DFT results

According to DFT (r2SCAN), ThCr2B6 [Immm] (-2% uniaxial strain along [001]) has a density of states within about 0.2 eV of the Fermi energy of 0.317 states/eV per atom, an energy relative to the unstrained structure of 6.362 meV per atom and a longitudinal stress in uniaxial tension (+) or compression (−) of -10.89 GPa. According to DFT (PBE), Pb$_2$SnNbO$_6$ [P4/mmm, No. 123] has a density of states within about 0.2 eV of the Fermi energy of 0.494 states/eV per atom. At the WC level, Cu$_2$PbNP [P4/mmm, No. 123] (under 4 GPa) shows a density of states within about 0.2 eV of the Fermi energy of 0.539 states/eV per atom. At the DFT (PBEsol) level, V$_2$H (divanadium hydride) [C2/m, No. 12] (+3% isotropic strain within the (001) plane) shows a density of states within about 0.2 eV of the Fermi energy of 0.671 states/eV per atom, a mean magnitude of the group velocity on the Fermi surface of 3.550 10⁵ m/s, an energy relative to the unstrained structure of 14.93 meV per atom and a ⟨σ$_∥$⟩ (tension positive) of 8.628 GPa. According to WC, Zr$_2$V$_3$Mn [R$\bar{3}$m, No. 166] has a density of states within about 0.2 eV of the Fermi energy of 1.182 states/eV per atom. At the PBE+D3 level, CuSbF2Br2 [P4mm] shows a density of states within about 0.2 eV of the Fermi energy of 0.114 states/eV per atom. According to DFT (PBEsol), Li$_2$BiNbO$_6$ [P4/m, No. 83] has a density of states within about 0.2 eV of the Fermi energy of 0.038 states/eV per atom. According to DFT (r2SCAN), TiNbSi4 [F222] has a density of states within about 0.2 eV of the Fermi energy of 0.237 states/eV per atom. At the DFT (PBEsol) level, BaTaS3 [P63/mmc] shows a density of states within about 0.2 eV of the Fermi energy of 0.287 states/eV per atom, a Hill shear modulus of 14.78 GPa, a Hill Young's modulus E$_H$ of 40.82 GPa, an elastic modulus C$_{11}$ of 91.50 GPa, an elastic modulus C$_{12}$ of 38.32 GPa and an elastic modulus C$_{13}$ of 23.77 GPa. At the DFT (PBE) level, Fe$_2$CoPt [P2/m, No. 10] (keeping the Fe$_2$CoNi lattice) shows a density of states within about 0.2 eV of the Fermi energy of 0.808 states/eV per atom, a mean magnitude of the group velocity on the Fermi surface of 3.223 10⁵ m/s, a DOS spin polarization near E$_F$ of -50.64 % and a maximum local spin moment of 2.605 μB. According to DFT-LDA, cubic perovskite SrNbO$_3$ (+0.5% isotropic strain within the (001) plane) has a density of states within about 0.2 eV of the Fermi energy of 0.250 states/eV per atom. According to PBE+D3(BJ), NbPtS4 [P2/m] (at 1 GPa) has a density of states within about 0.2 eV of the Fermi energy of 0.623 states/eV per atom. According to DFT (PBE), Pt$_6$GeSi$_2$ [P$\bar{6}$2m, No. 189] (+2% isotropic strain within the (0001) plane) has a density of states within about 0.2 eV of the Fermi energy of 0.206 states/eV per atom and a ⟨σ$_∥$⟩ (tension positive) of 2.457 GPa. According to DFT (PBE), SrRuO$_3$ (monostrontium ruthenate) [Imma, No. 74] (+0.75% isotropic strain within the (001) plane) has a density of states within about 0.2 eV of the Fermi energy of 0.391 states/eV per atom, a DOS spin polarization near E$_F$ of -54.06 %, a maximum local spin moment of 1.067 μB, an energy relative to the unstrained structure of 1.137 meV per atom and a ⟨σ$_∥$⟩ (tension positive) of 1.918 GPa. As measured, unstrained SrRuO3 (Pnma) has an ordered moment of 1.4 μB (for Ru, neutron powder diffraction). At the optB86b-vdW level, AuSb$_2$ (gold diantimonide) [Fm$\bar{3}$m, No. 225] shows a density of states within about 0.2 eV of the Fermi energy of 0.325 states/eV per atom, an elastic modulus C$_{11}$ of 90.14 GPa, an elastic modulus C$_{12}$ of 70.92 GPa and an elastic modulus C$_{44}$ of -6.46 GPa. At the DFT (r2SCAN) level, ThCu$_2$Sn$_2$ [P4/nmm, No. 129] shows a density of states within about 0.2 eV of the Fermi energy of 0.253 states/eV per atom. According to RPBE, PtPdSi$_2$ [P2$_1$/m, No. 11] has a density of states within about 0.2 eV of the Fermi energy of 0.268 states/eV per atom. According to DFT (PBE), RuCo$_3$GeSi$_3$ [R3, No. 146] (+1.6% axial strain along [11$\bar{2}$0] at fixed cross-section) has a density of states within about 0.2 eV of the Fermi energy of 0.580 states/eV per atom, a DOS spin polarization near E$_F$ of -55.70 %, a maximum local spin moment of 0.317 μB, an energy relative to the unstrained structure of 2.903 meV per atom and a longitudinal stress in uniaxial tension (+) or compression (−) of 4.744 GPa. According to DFT-LDA, V$_3$B$_4$ [Immm, No. 71] (+1.6% isotropic strain within the (001) plane) has a density of states within about 0.2 eV of the Fermi energy of 0.407 states/eV per atom, an energy relative to the unstrained structure of 9.264 meV per atom and a ⟨σ$_∥$⟩ (tension positive) of 10.86 GPa. According to LAK, Pt4SiGe3 [Pm] (+3% biaxial strain in the (001) plane, other dimensions held) has a density of states within about 0.2 eV of the Fermi energy of 0.248 states/eV per atom. At the PBE+rVV10L level, ε-trinickel nitride (-2% isotropic strain within the (0001) plane) shows a density of states within about 0.2 eV of the Fermi energy of 0.610 states/eV per atom, an energy relative to the unstrained structure of 7.001 meV per atom and a ⟨σ$_∥$⟩ (tension positive) of -5.821 GPa. According to DFT (PBE), CsMn$_2$B$_2$ [I4/mmm, No. 139] has a density of states within about 0.2 eV of the Fermi energy of 0.376 states/eV per atom, a DOS spin polarization near E$_F$ of -16.33 % and a maximum local spin moment of 1.920 μB. At the DFT (PBE) level, cubic Ti$_3$Sb (-2% uniaxial strain parallel to [110]) shows a density of states within about 0.2 eV of the Fermi energy of 1.669 states/eV per atom, an energy relative to the unstrained structure of 1.027 meV per atom and a longitudinal stress in uniaxial tension (+) or compression (−) of -1.232 GPa. At the MS2 level, IrRh2Sn [I4/mmm] (+3.6% uniaxial strain along [001], other dimensions held) shows a density of states within about 0.2 eV of the Fermi energy of 1.140 states/eV per atom and a mean magnitude of the group velocity on the Fermi surface of 2.325 10⁵ m/s.